Simulation summary

Ba2PtNi3 (R-3m) by PBEsol (remark: without LO-TO splitting) → ω_max(Γ) 182 1/cm
SiH8 (I-4m2), at 1 GPa by HSE06+D3 (remark: without LO-TO splitting) → ω_max(Γ) 4340 1/cm
InCo4NiSe8 (F-43m) by PET-OMat-S (machine-learned potential) (remark: without LO-TO splitting) → ω_max(Γ) 272 1/cm
Al4NPAs2 (P3m1) by PET-OMAD-S (machine-learned potential) (remark: without LO-TO splitting) → ω_max(Γ) 689 1/cm
MgCu4P2 (R-3m) by SevenNet-0 (machine-learned potential) (remark: without LO-TO splitting) → ω_max(Γ) 274 1/cm
Pb3CdTe4 (R-3m) by PBEsol (remark: without LO-TO splitting) → ω_max(Γ) 119 1/cm
AlB3P3As (Cm) by PET-OMat-S (machine-learned potential) (remark: without LO-TO splitting) → ω_max(Γ) 702 1/cm
Sr2Bi2O7 (C2/m) by SevenNet-0 (machine-learned potential) (remark: without LO-TO splitting) → ω_max(Γ) 608 1/cm
ScPb2TaO6 (P4/mmm) by PET-OMat-S (machine-learned potential) (remark: without LO-TO splitting) → ω_max(Γ) 733 1/cm; vs expt.: ScPb2TaO6 (Fm-3m): highest zone-centre phonon = 830 cm⁻¹ (Raman scattering)
FePd4Ni4 (I4/mmm) by EAM (force field) (remark: without LO-TO splitting) → ω_max(Γ) 231 1/cm
SrBiFeNbO6 (R3) by PBEsol (remark: without LO-TO splitting) → ω_max(Γ) 691 1/cm
ZrAgGe2 (P4/nmm) by HSE06 (remark: without LO-TO splitting) → ω_max(Γ) 224 1/cm
Ir2RhTe8 (P-1) by PET-OMAD-S (machine-learned potential) (remark: without LO-TO splitting) → ω_max(Γ) 205 1/cm
CoRhAl (P3m1) by r2SCAN (remark: doubtful; without LO-TO splitting) → ω_max(Γ) 373 1/cm
In5P2Sb3 (Immm) by PET-MAD-S 1.6 (machine-learned potential) (remark: without LO-TO splitting) → ω_max(Γ) 216 1/cm
Sr2TeI2 (R-3m) by MACE-MPA-0+D3(BJ) (machine-learned potential) (remark: without LO-TO splitting) → ω_max(Γ) 150 1/cm
VFe2Al (P4/mmm) by PET-OMat-S (machine-learned potential) (remark: without LO-TO splitting) → ω_max(Γ) 406 1/cm
Pt7Ni5 (Pmm2) by MEAM (force field) (remark: without LO-TO splitting) → ω_max(Γ) 246 1/cm
C6H8N2O2 (P21/c), at 8 GPa by HSE06+D3(BJ) (remark: without LO-TO splitting) → ω_max(Γ) 3270 1/cm
HfPdPb (F-43m) by MACE-MPA-0 (machine-learned potential) (remark: without LO-TO splitting) → ω_max(Γ) 149 1/cm
TiTa4Mo (F-43m) by vdW-DF2 (remark: without LO-TO splitting) → ω_max(Γ) 262 1/cm
RuPd3 (Pm-3m) by MACE-MPA-0 (machine-learned potential) (remark: without LO-TO splitting) → ω_max(Γ) 189 1/cm
Ta2Au9Ni (P4/mmm) by PBEsol (remark: without LO-TO splitting) → ω_max(Γ) 155 1/cm
TiAg2Al (Fm-3m) by HISS (remark: without LO-TO splitting) → ω_max(Γ) 238 1/cm
C15 ScAl2 (Fd-3m), on the lattice of UAl2 by PBEsol (remark: without LO-TO splitting) → ω_max(Γ) 449 1/cm
ScI3 (P6_3/m) by PBEsol (remark: without LO-TO splitting) → ω_max(Γ) 236 1/cm
LiY2RuO6 (P2_1/c) by MACE-MPA-0 (machine-learned potential) (remark: without LO-TO splitting) → ω_max(Γ) 636 1/cm
Fe2Cu4SeS3 (Cm) by PET-OMat-S (machine-learned potential) (remark: without LO-TO splitting) → ω_max(Γ) 371 1/cm
COSe (R3m), +4.5% biaxial strain in the (10-10) plane, other dimensions held by SevenNet-l3i5+D3(BJ) (machine-learned potential) (remark: without LO-TO splitting) → ω_max(Γ) 2056 1/cm
Mg2CdS2Te (P3m1) by SevenNet-0 (machine-learned potential) (remark: without LO-TO splitting) → ω_max(Γ) 278 1/cm
C4H9Cl2F3O3PSSb (P2_1/c) by SevenNet-l3i5+D3(BJ) (machine-learned potential) (remark: without LO-TO splitting) → ω_max(Γ) 3065 1/cm
Ti2Ru2Co2ZnAl (P-4m2) by SevenNet-0 (machine-learned potential) (remark: without LO-TO splitting) → ω_max(Γ) 312 1/cm